A freestanding sheet of SnO (stannous oxide) (+4% biaxial strain in its plane) was studied in PBEsol (remark: without LO-TO splitting), where its highest phonon wavenumber at q = 0 (without LO–TO splitting) equals 484 cm⁻¹. CaCd₂As₂ (P3̄m1, No. 164) (+1.5% biaxial strain in the (0001) plane) was studied in PBE, where its lowest Γ-point phonon frequency excluding acoustic modes (imaginary reported as negative) equals 60.81 cm⁻¹. When unstrained NbN (Fm-3m) is measured, the bulk modulus is 292 GPa (single crystal, from measured single-crystal elastic constants). Within PBEsol, δ-niobium mononitride (on the lattice of ZrN) is found to have a bulk modulus B of 193 GPa. CsLiAu₂Cl₆ (I4̄m2, No. 119) was studied in PBE, where its electron effective mass m* equals 0.16 m0. Within mBJ, LaTiNO₂ (Pmma, No. 51) is found to have a calculated band gap of 1.55 eV. Measurements on unstrained AgCrS2 (R3m) find an ordered moment of 2.66 μB (for Cr, 1.5 K, neutron powder diffraction). Within PBEsol, AgCrS₂ (silver chromium disulfide) (P3̄m1, No. 164) (on the lattice of NaCrS2) is found to have a C11 of 118.3 GPa, a C12 of 46.81 GPa, a C13 of 49.43 GPa, a C33 of 93.23 GPa, a C44 of -9.09 GPa and a max. atomic spin moment ms of 2.880 Bohr magnetons. In experiments on TiAl2 (I41/amd), the density is 3.512 g/cm³ (X-ray density). TiAl2 (I4/mmm) was studied in PBE, where its density ρ equals 3.461 g/cm^3, its mean nearest-neighbour distance equals 2.806 Å, its unit-cell parameter a equals 2.894 Å, its lattice parameter c equals 11.67 Å and its average distance from the Al site to its 12 nearest neighbors equals 2.852 Å. Within PBEsol, LiNbO₃ (LN) (C2/m, No. 12) (+1% biaxial strain in the (001) plane, other dimensions held) is found to have a mean nearest-neighbour distance of 1.968 Å, a minimum first-shell distance around O of 1.946 Å and a maximum distance from O to its first-shell neighbors of 2.103 Å. Within r²SCAN, GaAlAsSb (P3m1, No. 156) (remark: doubtful: it includes the strain energy of another functional's geometry) is found to have a heat of formation of -0.36 eV atom⁻¹. Within GFN1-xTB (tight binding), a freestanding sheet of ordered W₀.₅Mo₀.₅Se₂ (+2% biaxial strain in its plane) is found to have an electron effective mass m* of 0.52 m0. Ni₂SO (P4/mmm, No. 123) was studied in PBE (remark: doubtful), where its cell volume per atom equals 11.3 Å^3/atom. Within PBEsol, a sheet of Zr2HfSnTe8 (+1.6% biaxial strain in its plane) is found to have a work function φ of 5.24 eV. KLaNBr (R3m, No. 160) was studied in AM05 (remark: doubtful), where its hole conductivity effective mass (directional harmonic mean) equals 1.481 m0. Within PET-MAD-S 1.6 (machine-learned potential), In4Sb3As (P-43m) is found to have a bulk modulus B of 46 GPa. A sheet of SnGeSe2 (+1% biaxial strain in its plane) was studied in PET-OMAD-S (machine-learned potential), where its ΔE vs. the undeformed cell equals 1.562 meV/atom and its mean in-plane stress (σxx + σyy)/2 (negative in compression) equals 0.562 N/m. Within PBE, InGaAsSb (Pmm2, No. 25) (+2.4% uniaxial strain along [100]) is found to have a ΔE vs. the undeformed cell of 3.404 meV/atom and a σ_uniaxial (tensile > 0) of 1.519 GPa. TiSiC₂ (P3m1, No. 156) (+1.5% biaxial strain in the (0001) plane) was studied in LDA, where its calculated smallest valence-to-conduction band gap at the same k-point equals 1.326 eV. In3GaAl2N6 (Cm) (-2.4% biaxial strain in the (001) plane) was studied in PBEsol, where its maximum distance from In to its first-shell neighbors equals 2.193 Å and its εzz (z normal to the (001) plane) equals 1.997 %. NiAg₉ (P6̄m2, No. 187) was studied in LAK, where its average DOS within approximately ±0.2 eV of the Fermi level equals 0.381 states/eV per atom, its near-EF spin polarization equals -28.98 % and its max. atomic spin moment ms equals 0.688 Bohr magnetons. Within PBE+U, Ag4VOsO6 (C2) is found to have a heat of formation of -1.06 eV atom⁻¹. Au₅CuSn₂ (Pmm2, No. 25) was studied in PBEsol, where its average DOS within approximately ±0.2 eV of the Fermi level equals 0.297 states/eV per atom. Rh2Pt (R32) was studied in PBEsol, where its cell volume per atom equals 14.2 Å^3/atom. Within PBEsol, a freestanding sheet of TaSe₂ (tantalum diselenide) (+2% uniaxial strain in its plane, at right angles to a shortest lattice vector, other dimensions held) is found to have a lowest Γ-point phonon frequency excluding acoustic modes (imaginary reported as negative) of 132.8 cm⁻¹. Within PBE+D4, CsAgO (I4/mmm, No. 139) (on the lattice of RbAgO) is found to have a hole conductivity effective mass (directional harmonic mean) of 1.710 m0. Within SevenNet-l3i5 (machine-learned potential), MgSnSi₂O₇ (C2, No. 5) (+1.12% shear strain between [001] and [010]) is found to have a ΔE vs. the undeformed cell of 0.425 meV/atom and a τ_shear of 1.046 GPa. CaGe₃Se₂S₂ (P4/mmm, No. 123) was studied in PET-MAD-S 1.6 (machine-learned potential), where its C44 equals 24.11 GPa. Within LAK, Pb₂ZrNbO₆ (R3m, No. 160) (remark: doubtful: it includes the strain energy of another functional's geometry) is found to have an energy relative to the Fm3̄m phase of -7.32 meV/atom. Within LDA, BaPb3 (Pm-3m) (remark: doubtful) is found to have an average DOS within approximately ±0.2 eV of the Fermi level of 0.291 states/eV per atom and a mean Fermi speed of 4.753 10⁵ m/s. Within r²SCAN+rVV10, CoPd₂NiGe₄ (Pm, No. 6) (-1% biaxial strain in the (001) plane) is found to have an average DOS within approximately ±0.2 eV of the Fermi level of 0.306 states/eV per atom. Sr₂PbO₃ (Immm, No. 71) was studied in PBE, where its heat of formation equals -1.96 eV atom⁻¹. Ti₂NbTa₂C₅ (R3m, No. 160) was studied in optB88-vdW, where its average DOS within approximately ±0.2 eV of the Fermi level equals 0.307 states/eV per atom. Within PBEsol, LiScAuSn (F4̄3m, No. 216) is found to have a lowest Γ-point phonon frequency excluding acoustic modes (imaginary reported as negative) of 110.7 cm⁻¹.